First-principles data

We ran HSE06 on tetragonal BaMg₄P₂Si [P4/mmm, No. 123] and found that its theoretical direct band gap is 0.94 eV.

We ran r2SCAN+U+rVV10 on monoclinic Cl₄Fe₂O [C2/m, No. 12] and found that its ΔHf is -1.10 eV per atom.

We ran r2SCAN on tetragonal Mn₄Sn₂Y [P4₂/mnm, No. 136] and found that its net spin moment is 0.00 μ_B/atom.

When monoclinic Li₃O₅Ti₂ [Cm, No. 8] is calculated with r2SCAN+U, the theoretical direct band gap is 0.69 eV.

We ran r2SCAN+D4 on monoclinic B₂Cl₂S₃ [P2₁, No. 4] and found that its ΔHf is -0.69 eV per atom.

When monoclinic Cl₁₀Cr₃Rb₄ [C2, No. 5] is calculated with r2SCAN+U+rVV10, the theoretical direct band gap is 1.35 eV.

We ran PBEsol against the same mixture on Ta11W3Pt2Se2 [P4mm] (compare: mixture) and found that its PBEsol decomposition energy ΔE_decomp (compound minus competing-phase mixture) is 49 meV atom⁻¹.

When A15 SbTi₃ is calculated with r2SCAN, the maximum magnetic moment on an individual atom is 0.59 μ_B, the μ0M is 0.42 T, the abs(P(EF)) is 3 % and the energy by which FM order is favored over the best competing order is 13 meV per magnetic atom.

We ran PBE on orthorhombic I₂Lu₃NaO₄ [Cmcm, No. 63] and found that its theoretical direct band gap is 2.60 eV.

When cubic F₂Sr [Fm3̄m, No. 225] is calculated with the Bethe-Salpeter equation (on r2SCAN's bands), the BSE binding energy of the lowest singlet exciton is 1.397 eV, the first bright exciton energy above S1 is 0.000 meV, the total oscillator strength f_tot of the first bright exciton is 9.67 per nm³, the oscillator strength f of the lowest-energy bright exciton, maximized over light polarization is 9.7 per nm³ and the E(S1) − E(T1) is 172.8 meV.

When orthorhombic FeO₆Pb₂Ta [Amm2, No. 38] is calculated with r2SCAN+U, the theoretical Eg is 2.62 eV.

When orthorhombic MnP₂Sr [Cmme, No. 67] (transition: Néel) is calculated with r2SCAN fit to orders, Monte Carlo, the antiferromagnetic ordering temperature T_N by total-energy mapping is 539 K.

Measurements on MnO6Sb2 (P321) find an ordered moment of 4.6 μB (for Mn, at 2.6 K, by neutron diffraction, on a powder) and a saturation moment per atom of 0.5444 μB (trigonal chiral layered, powder, in a saturating field, 2.4 K, pulsed-field magnetisation). We ran r2SCAN+U on trigonal MnO₆Sb₂ [P321, No. 150] and found that its maximum magnetic moment on an individual atom is 4.23 μ_B, its μ0M is 0.00 T and its energy by which FM order is favored over the best competing order is -5 meV per magnetic atom.

We ran r2SCAN on ScFeH3 [Cmcm] and found that its ρ is 4.38 g/cm^3, its signed distance to the hull of all other phases (positive above) is 103 meV atom⁻¹, its cohesive energy (E_coh) is 3.52 eV per atom and its DOS(EF) is 0.07 per eV per atom.

When cubic RuTeTh [F4̄3m, No. 216] is calculated with r2SCAN, the ρ is 10.27 g/cm^3, the signed distance to the hull of all other phases (positive above) is 96 meV atom⁻¹ and the cohesive energy (E_coh) is 5.67 eV per atom.

When monoclinic BrClK₂ [Cm, No. 8] is calculated with HSEsol, the net spin moment is 0.00 μ_B/atom.